Simulation summary

Mn2AgO4 (space group P2/m, #10) / r²SCAN+U / volumetric mass density: 5.00 g/cc / energy relative to competing phases: 27 meV atom⁻¹
Co3ZrB2 (space group P6/mmm, #191) / GGA-PBE / bulk elastic modulus: 247 GPa
CdSbO2Cl (space group P21/m, #11) / r²SCAN / net spin moment: 0.0 Bohr magnetons per atom
BiTlO2 (space group P21/m, #11) / r²SCAN+rVV10 / net spin moment: 0.0 Bohr magnetons per atom
NiMnUO6 (space group P312) / r²SCAN+U / largest local moment: 2.71 μB / magnetization: 0.00 T / min(E_non-FM) − EFM: -3.9 meV per magnetic atom
LiNi3NbO6 (space group C2) / r²SCAN+U / net spin moment: 0.0 Bohr magnetons per atom
FeSi4P4 (space group P1, #1) / HSE / computed Eg: 1.9 eV [expt.: band gap 1.18 eV (powder, diffuse reflectance)]
niccolite (NiAs) / PBEsol+DMFT at 600 K with a fixed double counting / magnetic-ion contribution to the states at the poorer edge of the DMFT gap (0 if there is no gap or a wide band sets it): 0.0 %